According to DFT (PBEsol), Zn substituting for Al (site 1 of 3) in HfAl3 in C2/m (1 in 24) has a length of lattice vector a of 5.607 Å, a lattice parameter b of 5.609 Å, a c-axis length of 8.963 Å, an average distance from the dopant site to its 12 nearest neighbors of 2.866 Å and a per-atom volume change ΔV/V0 of -0.263 %.
At the DFT (PBE) level, wurtzite GaN in P63mc shows a length of lattice vector a of 3.218 Å, a c-axis length of 5.242 Å, a theoretical density of 5.917 g cm⁻³, a mean nearest-neighbour (NN) spacing of 1.967 Å and a min. internuclear distance of 1.967 Å. In experiments on GaN (P63mc), a = 3.18, c = 5.16 Å and the density is 6.15 g/cm³ (wurtzite, 300 K).
According to DFT (PBEsol), the (010) surface of SnSiO4 in P21/c (4.6 Å film) has a surface energy σ of 1.12 J m-2.
According to DFT (PBE), CdSnS3 in R-3 has a Debye temperature (elastic) of 183.5 K.
At the DFT (PBE) level, a neutral In vacancy (8-fold site) in Ni3In2S2 in R-3m (28-atom cell, from the pure elements) shows a formation energy of 1.23 eV.
According to DFT (LDA), InGa2PSbAs in P1 has an alloy formation enthalpy from the Imm2 parent compounds InGa2PAs2 and InGa2PSb2 of 9.770 meV/atom.
According to DFT (PBEsol), NbPSe in #71 has a DOS near EF (about ±0.2 eV) of 0.471 states/eV per atom.
According to DFT (PBEsol), a slab model of the (100) surface of MgSiO3 (magnesium metasilicate) (≈10-Å-thick layer, indices in the ordered crystal's lattice basis) has an IP of 6.52 eV.
According to DFT (PBE), the (0 1 0) face of SnHfO4 in #14 (9.6 Å thick) has an IP of 7.64 eV.
At the DFT (PBEsol) level, ordered Zr0.5Ti0.5O2 in #12 shows a length of lattice vector a of 12.65 Å, a lattice parameter b of 3.854 Å, a c-axis length of 6.787 Å, a theoretical density of 4.249 g cm⁻³, a mean nearest-neighbour (NN) spacing of 1.909 Å and a β (conventional cell) of 106.4 °. Experiment gives Zr0.5Ti0.5O2 (orthorhombic, Pbcn) a density of 5.15 g/cm³ (theoretical density from unit cell).
At the DFT (PBE) level, ZrOS (zirconium oxysulfide) in #198 shows an E_f of -2.51 eV per atom.
According to PBE0@PBE, the (10-10) surface of 4H-SiC in P63mc (8.0 Å film, hydrogen-capped) has a calculated bandgap of 4.43 eV. Measurements on bulk SiC (4H polytype, P63mc) find a band gap of 3.26 eV.
According to DFT (PBEsol), the (0 0 1) face of Ag (silver) in #225 (4.1 Å thick) has a calculated bandgap of 0.00 eV. In experiments on bulk Ag (Fm-3m), the band gap is 0 eV (a metal, no gap).
At the DFT (r2SCAN) level, In2Ga3PAs4 in R3m shows an electron band mass of 0.04 m_e.
At the MS2 level, a two-dimensional crystal of Ga3Te2Se in #12 (2-layer) shows an electron affinity χ of 3.69 eV.
At the DFT (PBEsol) level, arsenic-site phosphorus (next to 1 As, 2 Ni and 1 Pt) in PtNiAs4 in #14 (1 out of 16) shows a DOS near EF (about ±0.4 eV) of 0.198 states/eV per atom.
According to PBEsol+D3(BJ), the (1 1 1) face of antifluorite lithium selenide (10.3 Å thick) has an IP of 4.39 eV.
At the DFT (PBE) level, cadmium-site copper (site 3 of 3) in ordered Cd0.75Zn0.25Se0.25Te0.75 in #160 (1 out of 12) shows a length of lattice vector a of 4.466 Å, a c-axis length of 44.22 Å, an average distance from the dopant site to its 4 nearest neighbors of 2.606 Å and a per-atom volume change ΔV/V0 of -2.273 %.
At the DFT (PBEsol) level, a neutral ruthenium vacancy in hcp ruthenium (36 atoms per supercell) shows a DOS near EF (about ±0.4 eV) of 0.846 states/eV per atom.
According to DFT (PBEsol), the (110) surface of RuCoNiAl in F-43m (4.1 Å film) has a DOS near EF (about ±0.2 eV) of 1.276 states/eV per atom, a spin polarization around the Fermi energy of -35.34 % and a largest local spin magnetic moment μ_spin of 1.641 μB.
At the DFT (PBEsol) level, the (010) surface of GeSiN2O in Cc (8.5 Å film) shows a mean nearest-neighbour (NN) spacing of 1.685 Å, a distance between the top and bottom atomic planes of the slab of 7.137 Å and a min. internuclear distance of 1.620 Å.
According to DFT (PBEsol), ScTaB4 in Pmmm has a DOS near EF (about ±0.4 eV) of 0.111 states/eV per atom.
According to DFT (PBE), calcium-site scandium in C15 Pt2Ca in #227 (1 out of 8) has a DOS near EF (about ±0.4 eV) of 0.642 states/eV per atom.
At the SevenNet-0 (machine-learned potential) level, antimony-site tellurium in In3AsSb2 in #8 (+2.25% (001) epitaxial strain, dopant fraction 1/10) shows a substitution energy E_sub of -0.43 eV.